{"formula": "AlBO3", "sg": "Pna21", "expt.": "AlBO3 (R-3c): volume 7.91 Å³/atom (diffraction)", "xc": "DFT-HSE06", "atomic volume [Å^3/atom]": 10}
{"formula": "KLiMnO3", "sg": "P-1", "xc": "the learned potential PET-OMATPES, at its own relaxed structure and not DFT's", "MLIP-relaxed volume [Å^3/atom]": 12.75, "formation energy after relaxation with a machine-learned potential only [eV per atom]": -2.031, "MLIP E_hull (MLIP-relaxed structure) [meV per atom]": 79}